Computed values

| Crystal | Symmetry | experimental value | Method | Result |
|---|---|---|---|---|
| Ca2SiS4 | Pnma | - | hybrid DFT (HSE06) | calculated least direct gap 4.25 eV |
| MgZnSbN₃ | Cmc2₁ | - | hybrid DFT (HSE06) | calculated least direct gap 1.11 eV; calculated band gap with spin-orbit coupling 1.12 eV |
| cadmium telluride CdTe | Pm3̄n | CdTe (F-43m): band gap = 1.5 eV (bulk) | hybrid DFT (HSE06) | calculated least direct gap 1.53 eV |
| zincblende GaSb | F4̄3m | band gap = 0.7 eV (zincblende, 300 K), band gap = 0.72 eV (zinc blende, 300 K, optical absorption) | hybrid DFT (HSE06) | calculated least direct gap 0.77 eV; calculated band gap with spin-orbit coupling 0.53 eV |
| Rb2InIrTe2S2 | R-3m | - | hybrid DFT (HSE06) | calculated least direct gap 0.75 eV; calculated band gap with spin-orbit coupling 0.37 eV |
| calcium oxide CaO₂ | I4/mmm | - | hybrid DFT (HSE06) | calculated least direct gap 5.05 eV |
| Ba₇AgCu₈Si₁₆O₄₈ | P1 | - | hybrid DFT (HSE06) | calculated least direct gap 1.75 eV; density 4.17 g/cm³; energy above competing phases 21 meV/atom |
| NaCu3Zr2O6 | C2/m | - | hybrid DFT (HSE06) | calculated least direct gap 3.77 eV; calculated band gap with spin-orbit coupling 3.63 eV |
| ordered Tl₂Hf₀.₂₅Ti₀.₇₅O₅ | Pm | - | hybrid DFT (HSE06) | calculated least direct gap 1.81 eV; density 9.14 g/cm³ |
| Cs2HgSnTe4 | I-42m | - | hybrid DFT (HSE06) | calculated least direct gap 1.82 eV |
| nickel iron oxide Ni₁₁Fe₂O₁₄ | P1̄ | - | hybrid DFT (HSE06) | calculated least direct gap 3.31 eV; density 6.41 g/cm³; energy above competing phases 35 meV/atom |
| chromium hafnium oxide Cr₂HfO₈ | P3̄m1 | - | hybrid DFT (HSE06) | calculated least direct gap 3.50 eV |